## orthorhombic Ba2SiO4 [Pnma]
PET-MAD (a learned potential that was trained on r2SCAN), at its own relaxed structure and not DFT's results
volume: 16.0 Å³ per atom
measured: volume 15.84 Å³/atom (diffraction)

## FeB-type TiSi [Pnma]
OFR2 results
volume: 14.6 Å³ per atom

## t-selenium
HSE06+D3 results
volume: 25.2 Å³ per atom
measured: volume 27.26 Å³/atom (diffraction)

## Na2CdSnS4 [C2]
PBE+D3 results
volume: 25.8 Å³ per atom

## ZnS2 [Pa-3]
r2SCAN+D4 results
volume: 17.3 Å³ per atom

## 3C-silicon carbide [F-43m]
r2SCAN+rVV10 results
volume: 10.3 Å³ per atom
measured: volume 10.35 Å³/atom (diffraction)

## α′-NaV2O5
B3LYP results
volume: 12.9 Å³ per atom
measured: volume 12.25 Å³/atom (295 K, diffraction)

## Cd12Ge17B8O58 [P-4]
r2SCAN+D4 results
volume: 11.0 Å³ per atom
measured: volume 11.02 Å³/atom (293 K, diffraction)

## spinel zinc manganite
r2SCAN+rVV10 results
volume: 10.6 Å³ per atom
measured: volume 10.80 Å³/atom (diffraction)

## molybdenum antimonide (Mo3Sb7) [Im-3m]
RPBE results
volume: 23.0 Å³ per atom

## ErPdBi [F-43m]
r2SCAN+D3 results
volume: 23.9 Å³ per atom

## La3LuSe6 [Pnnm]
HSE06 results
volume: 27.3 Å³ per atom
measured: volume 26.68 Å³/atom (193 K, diffraction)

## sodium lutetium sulfide (NaLuS2) [R-3m]
revPBE+D3 results
volume: 20.7 Å³ per atom
measured: volume 21.49 Å³/atom (293 K, diffraction)

## BaCuSeF [P4/nmm]
PBE0 results
volume: 20.6 Å³ per atom

## Bi2Mo2O9 [P2_1/c]
rVV10 results
volume: 15.2 Å³ per atom
measured: volume 14.81 Å³/atom (diffraction)

## sulvanite Cu3VS4
revPBE+D3 results
volume: 18.1 Å³ per atom
measured: volume 19.59 Å³/atom (diffraction)

## lithium hydroxide (LiOH) [P4/nmm]
MACE-MPA-0 (a learned potential that was trained on PBE), at its own relaxed structure and not DFT's results
volume: 10.8 Å³ per atom
measured: volume 9.08 Å³/atom (diffraction)

## Ba6Al4(B6O13)(B6O14)(BO3)2 [P-1]
revPBE+D3 results
volume: 12.7 Å³ per atom
measured: volume 12.44 Å³/atom (290 K, diffraction)

## Gd4GaSbS9 [Aea2]
RPBE results
volume: 23.8 Å³ per atom
measured: volume 22.16 Å³/atom (293 K, diffraction)

## NbRh3 [Pm-3m]
GGA-PBEsol results
volume: 14.2 Å³ per atom
measured: volume 14.43 Å³/atom (diffraction)

## CrB-type NbB [Cmcm]
HSE06+D3 results
volume: 10.9 Å³ per atom
measured: volume 11.39 Å³/atom (diffraction)

## half-Heusler TiCoSb [F-43m]
BEEF-vdW results
volume: 17.2 Å³ per atom

## MoOCl2 [C2/m]
BLYP results
remark: it relaxed far from the starting structure
volume: 35.0 Å³ per atom

## CaF2-type cobalt disilicide
PBE+D3 results
volume: 12.4 Å³ per atom
measured: volume 12.87 Å³/atom (diffraction)